{"formula": "c-zirconium(IV) oxide", "xc": "DFT-PBE", "atomic volume [Å³/atom]": 11.2, "experimental value": "volume = 11.34 Å³/atom (diffraction)"}
{"formula": "beta-tin Si", "sg": "I41/amd", "case": "+1.5% uniaxial strain along [110]", "xc": "DFT-PBE", "atomic volume [Å³/atom]": 15.3, "experimental value": "unstrained Si (Fd-3m): volume = 20.02 Å³/atom (diffraction)"}
{"formula": "beta-gallium sesquioxide", "sg": "C2/m", "xc": "revPBE", "remark": "doubtful: it includes the strain energy of another functional's geometry", "formation energy from the elements [eV/atom]": -1.66, "experimental value": "formation enthalpy = -260.3 kcal/mol, or -2.258 eV/atom (β, 298 K)"}
{"formula": "MgGeO3", "sg": "C2/m", "case": "-1% biaxial strain in the (001) plane", "xc": "revPBE+D3(BJ)", "hole effective mass mh* harmonically averaged over directions [m0]": 2.916}
{"formula": "monoclinic CuZn₄", "sg": "C2/m", "case": "uniaxial [100] strain of +3%, laterally clamped", "xc": "DFT-PBE", "remark": "doubtful", "E(ε) − E(0) [meV per atom]": 5.521}
{"formula": "ScInAl2As4", "sg": "P3m1", "case": "+0.75% biaxial strain in the (0001) plane", "xc": "DFT (LDA)", "cell parameter a [Å]": 4.133, "c lattice constant [Å]": 27.11, "density ρ [g cm⁻³]": 4.252, "mean NN distance [Å]": 2.505, "shortest As nearest-neighbour distance [Å]": 2.436, "distance from arsenic to the furthest atom in its first coordination sphere [Å]": 2.631}
{"formula": "Ge3Sn", "sg": "C2/m", "xc": "GFN1-xTB (tight binding)", "atomic volume [Å³/atom]": 26.0}
{"formula": "BaSrHfTiO6", "sg": "P4/mmm", "xc": "DFT (LDA)", "calculated VBM–CBM gap [eV]": 2.34}
{"formula": "1T-platinum(IV) selenide", "sg": "P-3m1", "case": "ε_biax = +3% in the (0001) plane, all other strains zero", "xc": "PBE+D3(BJ)", "average DOS within approximately ±0.2 eV of the Fermi level [states/eV per atom]": 0.255, "E(ε) − E(0) [meV per atom]": 26.24, "average in-plane stress (tensile positive) [GPa]": 6.639}
{"formula": "trigonal SbBN₂", "sg": "P3m1", "xc": "PET-OMAD-S (machine-learned potential)", "remark": "without LO-TO splitting", "highest Γ-point phonon frequency [1/cm]": 828}
{"formula": "hexagonal ordered Ge₁.₅Si₁.₅N₄", "sg": "P-6", "xc": "PET-OMAD-S (machine-learned potential)", "lowest zone-center optical phonon frequency (negative if imaginary) [1/cm]": 86.02}
{"formula": "rhombohedral AlNi", "sg": "R-3m", "xc": "DFT-PBEsol", "atomic volume [Å³/atom]": 12.2, "experimental value": "AlNi (Pm-3m): volume = 11.96 Å³/atom (diffraction)"}
{"formula": "cubic aluminum monophosphide", "xc": "DFT (LDA)", "cell parameter a [Å]": 5.434, "density ρ [g cm⁻³]": 2.399, "mean NN distance [Å]": 2.353, "shortest P nearest-neighbour distance [Å]": 2.353, "distance from phosphorus to the furthest atom in its first coordination sphere [Å]": 2.353, "experimental value": "a = 5.451 Å (cubic), density = 2.4 g/cm³ (cubic, 300 K)"}
{"formula": "Nb4CN2", "sg": "I4/mmm", "case": "-1.5% biaxial strain in the (001) plane", "xc": "DFT-PBEsol", "calculated VBM–CBM gap [eV]": 0.00}
{"formula": "YZn", "sg": "Pm-3m", "case": "on the lattice of YCu", "xc": "PET-OMat-S (machine-learned potential)", "K0 [GPa]": 81, "experimental value": "unstrained YZn (Pm-3m): bulk modulus = 62 GPa"}
{"formula": "omega-molybdenum", "xc": "PET-OMat-S (machine-learned potential)", "remark": "without LO-TO splitting", "highest Γ-point phonon frequency [1/cm]": 196}
{"formula": "titanium(IV) telluride", "case": "2D form", "xc": "DFT (LDA)", "remark": "doubtful", "vacuum work function [eV]": 5.43}
{"formula": "trigonal ordered Cd₀.₅Zn₀.₅O", "sg": "P3m1", "case": "+2% (0001) biaxial strain", "xc": "DFT-PBEsol", "cell parameter a [Å]": 3.448, "c lattice constant [Å]": 5.522, "density ρ [g cm⁻³]": 6.130, "mean NN distance [Å]": 2.029, "shortest Cd nearest-neighbour distance [Å]": 2.163, "distance from cadmium to the furthest atom in its first coordination sphere [Å]": 2.211}
{"formula": "trigonal Cu₂GaAlO₄", "sg": "P-3m1", "xc": "r²SCAN+rVV10", "elastic stiffness constant C33 [GPa]": 570.9, "elastic stiffness constant C44 [GPa]": 35.76, "ν (Hill average)": 0.319, "polycrystalline P-wave velocity [km s⁻¹]": 7.045, "polycrystalline shear wave velocity [km s⁻¹]": 3.633, "θD from elastic constants [K]": 556.6}
{"formula": "rhombohedral lanthanum yttriate", "sg": "R-3c", "xc": "MS2", "electron effective mass [m0]": 1.12}
{"formula": "orthorhombic diantimony triselenide", "sg": "Pnma", "case": "uniaxial [010] strain of -0.75%", "xc": "MACE-MPA-0+D3(BJ) (machine-learned potential)", "atomic volume [Å³/atom]": 27.3, "experimental value": "unstrained Sb2Se3 (Pnma): volume = 26.92 Å³/atom (diffraction)"}
{"formula": "rhombohedral InBN₂", "sg": "R3m", "xc": "SevenNet-l3i5 (machine-learned potential)", "elastic stiffness constant C11 [GPa]": 131.4, "elastic stiffness constant C12 [GPa]": 270.8, "elastic stiffness constant C13 [GPa]": 124.9, "elastic stiffness constant C33 [GPa]": 462.4, "elastic stiffness constant C44 [GPa]": 59.15}
{"formula": "tetragonal LiH₂N", "case": "external pressure of 2 GPa", "xc": "GLLB-SC", "electron effective mass [m0]": 0.59}
{"formula": "tetragonal FeCo₄", "sg": "I4/mmm", "case": "uniaxial [100] strain of +2%", "xc": "MACE-MPA-0 (machine-learned potential)", "E(ε) − E(0) [meV per atom]": 1.702, "tension-positive uniaxial stress [GPa]": 2.365}